Computed values

As measured, MgTl (Pm-3m) has a = 3.635 Å (CsCl type (B2)).
Q: What does DFT (PBEsol) give for CsCl-type MgTl?
A: The ρ_calc is 8.000 g/cm³, the average nearest-neighbor distance is 3.136 Å, the lattice parameter a is 3.621 Å and the average nearest-neighbor distance at the 8-coordinate Tl site is 3.136 Å.

Task: estimate the DFT (PBEsol) result for Si4GeC3 (space group P-43m).
Answer: ρ_calc 3.640 g/cm³, average nearest-neighbor distance 1.991 Å, lattice parameter a 4.654 Å, avg. distance from C to its 4 NNs 1.961 Å and avg. distance from Ge to its 4 NNs 2.203 Å

Task: estimate the DFT (PBEsol) result for InAlPSb (space group P3m1).
Answer: ρ_calc 4.493 g/cm³, average nearest-neighbor distance 2.492 Å, lattice parameter a 4.248 Å, c-axis length 6.967 Å and average nearest-neighbor distance at the 4-coordinate P site 2.532 Å

Task: estimate the DFT (PBEsol) result for TaRhRu2 (space group P4/mmm).
Answer: ρ_calc 14.13 g/cm³, average nearest-neighbor distance 2.714 Å, lattice parameter a 3.838 Å, c-axis length 3.877 Å and average nearest-neighbor distance at the 12-coordinate Ru site 2.723 Å

As measured, CaSi (Cmcm) has a density of 2.39 g/cm³ (orthorhombic, 298 K) and a = 4.59, b = 10.795, c = 3.91 Å (diffraction, on the paper's own axes).
Task: estimate the DFT (PBEsol) result for CrB-type calcium monosilicide.
Answer: ρ_calc 2.459 g/cm³, average nearest-neighbor distance 2.739 Å, lattice parameter a 4.469 Å, lattice constant b 10.66 Å, c-axis length 3.864 Å and average nearest-neighbor distance at the 15-coordinate Ca site 3.436 Å

When BaSe (Fm-3m) is measured, the density is 5.02 g/cm³ (B1) and a = 6.6 Å (cubic, 298 K).
Task: estimate the DFT (PBEsol) result for rock-salt barium selenide (space group Fm-3m).
Answer: ρ_calc 5.113 g/cm³, average nearest-neighbor distance 3.275 Å, lattice parameter a 6.550 Å and average nearest-neighbor distance at the 6-coordinate Se site 3.275 Å

Task: estimate the r2SCAN meta-GGA result for SrLa3Bi2 (space group Immm).
Answer: ρ_calc 7.222 g/cm³, average nearest-neighbor distance 3.370 Å, lattice parameter a 4.776 Å, lattice constant b 4.852 Å, c-axis length 18.30 Å and avg. distance from Sr to its 5 NNs 3.423 Å

Experiment gives KCl (Fm-3m) a density of 1.984 g/cm³ (cubic, specific gravity) and a = 6.293 Å (sylvite).
Task: estimate the DFT (PBEsol) result for rock-salt potassium chloride (space group Fm-3m).
Answer: ρ_calc 2.031 g/cm³, average nearest-neighbor distance 3.124 Å, lattice parameter a 6.247 Å and average nearest-neighbor distance at the 6-coordinate K site 3.124 Å